According to PBEsol, In3GaAs4 in Pm-3m has a density of states within about 0.4 eV of the Fermi level of 0.506 states/eV per atom.

According to PBEsol, the Al2Ga3N2P3(100) surface in I-4m2, no. 119 (7.2 Å slab) has an ionization potential of 4.8 eV.

At the HSE06 level, a neutral Cl-on-S antisite defect in a sheet of AlClS (supercell size: 36 atoms) (remark: doubtful) shows an electron affinity of 4.2 eV.

According to r2SCAN, Ba4Ge3Mg4Si in Pm, no. 6 (remark: doubtful: the gap is so narrow that the bands may be inverted) has a mean electron effective mass of 1.38 electron masses.

At the PBEsol level, inverse Heusler CoGaMn2 in F-43m, no. 216 (remark: doubtful) shows a lattice constant a of 5.664 Å. In the lab, it shows a = 5.877 Å (polycrystal, powder XRD).

At the MS-PBEl level, the C3HfNb2(10-10) surface in P-3m1, no. 164 (8.3 Å slab) (remark: doubtful: it includes the strain energy of another functional's geometry) shows a surface energy of 3.5 J/m².

According to MS0, the B2LaNRh2(100) surface in I4/mmm, no. 139 (3.9 Å slab) (remark: doubtful: it includes the strain energy of another functional's geometry) has a surface energy of 2.0 J/m².

According to r2SCAN, the Br6K2Ru(110) surface in C2/m, no. 12 (11.7 Å slab) has an electron affinity of 5.6 eV.

According to r2SCAN, Li incorporated on the Ag sublattice in AgGa2In in P4/mmm, no. 123 (site fraction 1/8) has a density of states within about 0.4 eV of the Fermi level of 0.354 states/eV per atom.

At the PBEsol level, Si incorporated on the Al sublattice (site 5 of 8) in ordered AlP0.5As0.5 in P3m1, no. 156 (site fraction 1/32) (remark: doubtful: the moment doesn't fit the electron count, so bands are partly filled on this k-mesh) shows a net spin moment of the cell of 0.776 μB and a largest spin moment on one atom of 0.096 μB.

According to rev-vdW-DF2, a neutral Se-on-Mo antisite defect (site 2 of 3) in Mo3S3Se5Ta in P3m1, no. 156 (supercell size: 36 atoms) has a density of states within about 0.4 eV of the Fermi level of 0.324 states/eV per atom.

According to r2SCAN, the NbW3(110) surface in Fm-3m, no. 225 (4.5 Å slab) has a density of states within about 0.2 eV of the Fermi level of 0.946 states/eV per atom.